DFT results

γ-brass Ag5Zn8(310) slab / DFT-r2SCAN / surface energy 1.11 J/m2
RbHoP2O7 (P2_1/c, No. 14) / DFT-HSE06 (remark: 4f levels left out) / calculated band gap 6.97 eV
Ca2Ni7AlP3 (I-4m2, No. 119) / DFT-r2SCAN / bulk modulus 141 GPa
Be2Ge2As3P (C2), Si on Be's site / a hydrogen-like model (on r2SCAN's band mass) (remark: a hydrogen-like estimate) / defect's donor level by HSE06, below the conduction-band bottom 0.04 eV / defect's deepest level by HSE06, from the nearer band edge 0.14 eV
monoclinic Ni3(AsO4)2 / r2SCAN+U / volume 10.8 Å³/atom; vs measured: volume 10.79 Å³/atom (diffraction)
Zr4In3C6 (P6_3/mmc, No. 194) / DFT-r2SCAN / net moment 0.00 μB/atom
Al5As3Se3 (Cm), (010) surface / DFT-r2SCAN / ionization energy 5.89 eV
AuIn2PSe2 (I-4m2, No. 119) / r2SCAN+rVV10 / density 6.39 g/cm³ / energy above competing phases 144 meV/atom / cohesive energy 3.34 eV/atom / states at Fermi level 0.01 per eV per atom
chalcopyrite CdGeP2 / DFT-r2SCAN / density 4.57 g/cm³ / energy above competing phases -18 meV/atom / cohesive energy 3.10 eV/atom; vs measured: density 4.626 g/cm³ (chalcopyrite, single crystal, directly measured density)
La2ZrO5 (C2/c), no spin / DFT-r2SCAN / energy of formation -3.73 eV/atom
Y3CBi (Cmmm, No. 65) / DFT-r2SCAN / density 6.66 g/cm³ / energy above competing phases -4 meV/atom / cohesive energy 5.16 eV/atom / states at Fermi level 0.50 per eV per atom
InAsO4 (Pbcn, No. 60) / DFT-r2SCAN / density 6.37 g/cm³ / cohesive energy 4.37 eV/atom
V2AlN (P6_3/mmc, No. 194) / DFT-r2SCAN / net moment 0.00 μB/atom
ZrMnGe2(010) slab (Pbam, No. 55) / DFT-r2SCAN / surface energy 1.54 J/m2
BiScO3 (R3c, No. 161) / the study of doping limits (r2SCAN, against HSE06's band edges) / n-type doping limit below the conduction-band bottom 1.44 eV / p-type doping limit above the valence-band top 1.17 eV
MnB4 (Pnnm, No. 58) / DFT-r2SCAN / bulk modulus 280 GPa; vs measured: MnB4 (monoclinic, Peierls-distorted, P21/c): bulk modulus 254 GPa (synchrotron powder X-ray diffraction in diamond anvil cell)
LuCrO3 (Pnma), (121) surface / DFT-r2SCAN (remark: on (121), O next to Cr and Lu, H to O) / energy of H2O's fragments side by side in r2SCAN -2.47 eV
Mg2GaCr3S8(0001) slab (R-3m, No. 166) / DFT-r2SCAN / adsorption energy of whole H2 in r2SCAN -0.15 eV
Ho2NBr2 (R-3m) / r2SCAN+rVV10 / volume 21.7 Å³/atom
Sc4Bi3 (I-43d), (211) surface / DFT-r2SCAN / surface energy 0.87 J/m2
TcGaSi (P4/nmm, No. 129) / DFT-r2SCAN / shear modulus 155 GPa / Young's modulus 371 GPa
MgMo2O2(PO4)2 (P1, No. 1) / r2SCAN+U / largest atomic moment 1.46 μB / magnetisation 0.00 T / lead of parallel spins over the best other order -1 meV per magnetic atom
NaV2O4 (Pmmn, No. 59) / r2SCAN+U / free energy of adsorbed OH 0.06 eV / overpotential of oxygen evolution 1.59 V / free energy of the step from OH to O 0.48 eV / distance from 1.6 eV of the free energy of the step from OH to O 1.12 eV
Bi2Ga4O9(201) slab (Pbam, No. 55) / DFT-r2SCAN / surface energy 1.03 J/m2